First-principles data

formula; space group; case; functional; remark; theoretical E_gap [eV]; experiment
Sr2AlSbO6; Fm-3m; +2.25% uniaxial strain along [110], other dimensions held; PBE; -; 1.6; -
alpha-PbO; P4/nmm, No. 129; -; r2SCAN+rVV10; -; 1.5; band gap 1.9 eV (tetragonal alpha-PbO, optical measurement)
Nb2N; P-3m1, No. 164; -; r2SCAN; -; 0.0; Nb2N (phase not stated): band gap 0 eV (a metal, no gap)
SiO2; P1; +2% biaxial strain in the (001) plane; LDA; -; 6.7; unstrained SiO2 (phase not stated): band gap 9.0 eV (300 K)
TiBr2; -; ultrathin sheet, uniaxial Δa/a_0 = -1.2%, with a the shortest lattice vector; r2SCAN; -; 0.4; -
NbV4C3; P6_3/mmc, No. 194; pressure: 5 GPa; r2SCAN; -; 0.0; -
ordered SnS0.25Se0.75; Pm, No. 6; -; PBE0; -; 1.7; SnS0.25Se0.75 (alloy, Pnma): band gap 0.99 eV (77 K)
ordered Ge0.25Si0.75; Pmn2_1, No. 31; under biaxial strain of +1.5% in the (001) plane, other dimensions fixed; HSE06@PBE; -; 1.0; -
PI3; P6_3, No. 173; -; GW (G₀W₀@PBE); -; 3.2; -
Mg3Ru2; P4_132, No. 213; -; SCAN; -; 0.0; -
SnGeSiSe6; P2, No. 3; (100) in-plane biaxial strain of -0.8%; HSE06@PBE; -; 1.1; -
B2NP; P3m1, No. 156; pressure: 6 GPa; GFN1-xTB (tight binding); -; 0.0; -
WNiGe; P4/nmm, No. 129; -; RPBE; -; 0.0; -
CaPbZr2O6; Pmm2, No. 25; pressure: 2.5 GPa; HSE06@PBE; -; 4.7; -
BaFBr; P4/nmm; on the lattice of SrFBr; PBE+D3; -; 4.3; -
GaScS3; -; ultrathin sheet; GLLB-SC; -; 2.5; -
CsLiCdF4; P4/mmm, No. 123; -; PBE; -; 3.2; -
rock-salt ScSb; Fm-3m; +1% uniaxial strain along [001]; PBE; -; 0.0; -
SnGeTe2; C2/m; C2/m order; HSE06; doubtful: the step to a band edge, which was taken from another method's bands, may not hold here; 0.0; -
ordered HgS0.5Te0.5; P3m1, No. 156; -; PBEsol; -; 0.0; -
MgCo4O8; R3m, No. 160; -; r2SCAN; -; 0.0; -
monoclinic HfO2; P2_1/c, No. 14; -; HSE06@PBE; -; 5.9; band gap 5.8 eV (monoclinic)
Li2TaNbO6; R3, No. 146; (0001) in-plane biaxial strain of +2.4%; PBE; -; 3.5; -
Ag6SbBi; P-6m2; on the lattice of Na6SbBi; PBE; -; 0.0; -
AgAlTe2; I-42d, No. 122; under biaxial strain of +1.6% in the (001) plane, other dimensions fixed; HSE06@PBE; -; 1.7; unstrained AgAlTe2 (I-42d): band gap 2.27 eV (300 K, room-temperature measurement quoted from Tell et al.)
ZrGa2; Fddd, No. 70; -; PBE; -; 0.0; -
Ga8PAs7; Cm; -; PBE; -; 0.3; -
AlBN2; P-6m2; -; HSE06@PBE; -; 4.4; -
MnNi2Ge2; Cmcm, No. 63; +1.8% [010]/[100] shear strain; PBE; -; 0.0; -
ordered InP0.5As0.5; R3m, No. 160; -; HSE06; -; 0.6; -
cubic perovskite KGeI3; -; -; PBEsol; -; 0.2; -
ordered In0.5Ga1.5O3; R3, No. 146; +2.4% [0001] uniaxial strain; HSE06@PBE; -; 3.3; In0.5Ga1.5O3 (alloy, monoclinic beta-Ga2O3 type (dominant), C2/m): band gap 4.55 eV (film)